1. molybdenum phosphide (MoP) [P63/mmc, no. 194], (0001) biaxial strain, ε = -1%: r2SCAN (remark: without LO-TO splitting) highest phonon wavenumber at q = 0 (without LO–TO splitting) 465 cm^-1; vs experimental value: unstrained MoP (P-6m2): highest zone-centre phonon 409 cm⁻¹ (single crystal, Raman at room temperature)
2. PbNiLuLi [F-43m, no. 216]: PBEsol reciprocal of the direction-averaged inverse hole effective mass 0.241 m_e, VRH shear modulus G 56.20 GPa, Young's modulus (Voigt–Reuss–Hill average) 138.5 GPa, second-order elastic constant C11 144.5 GPa, second-order elastic constant C12 56.97 GPa
3. AlSnIr2Fe2Ti2 [P-4m2, no. 115], -1% [110] uniaxial strain: r2SCAN total magnetic moment per atom 0.1 μ_B/atom
4. In4Au5AgSb4 [P-1, no. 2], (100) biaxial strain, ε = +1.5%: r2SCAN cell length a 6.802 Å, length of lattice vector b 6.974 Å, unit-cell edge length c 8.359 Å, volumetric mass density 9.885 g/cc, mean distance to the closest neighbouring atom 2.760 Å, distance from indium to the closest atom in its first coordination shell 2.789 Å
5. BAl2N2As [P3m1]: HSE06 theoretical bandgap 1.4 eV
6. cobalt pyrophosphate (Co2P2O7) [C2/m, no. 12]: PET-OMat-S (machine-learned potential) mean atomic volume 11 Å3/atom; vs experimental value: volume 11.36 Å³/atom (298 K, diffraction)
7. CrTaTi4C4 [P3m1, no. 156]: r2SCAN (remark: doubtful) mean atomic volume 12 Å3/atom
8. Al3In2PAs4 [Imm2, no. 44]: evGW0@PBEsol theoretical direct gap E_g,dir 1.848 eV
9. rhombohedral perovskite CuLaO3, +2% [11-20] uniaxial strain: r2SCAN near-Fermi-level density of states (DOS, window half-width ≈ 0.2 eV) 0.250 states/eV per atom, E_strain 2.067 meV per atom, uniaxial stress (tension positive) 3.223 GPa
10. Ge2Te5 [C2/m]: optPBE-vdW mean atomic volume 34 Å3/atom
11. sodium selenide (Na2Se) [Pn-3m, no. 224]: LDA+SOC effective mass of electrons 0.28 m_e
12. Rh2Co [Cm], spins parallel: PBEsol mean atomic volume 13 Å3/atom
13. PtZrSe3Te [Pm], on the lattice of HfZrSe3Te: HSE06 (remark: doubtful) theoretical bandgap 0.4 eV
14. Zn2Pb3SeTe4 [R3m, no. 160]: PBEsol cell length a 4.256 Å, unit-cell edge length c 53.20 Å, volumetric mass density 8.010 g/cc, mean distance to the closest neighbouring atom 2.980 Å
15. CdPd5 [C2/m, no. 12]: r2SCAN mean atomic volume 16 Å3/atom
16. Sn2Ni2VY [R3m, no. 160]: PBEsol formation enthalpy -0.4 eV atom⁻¹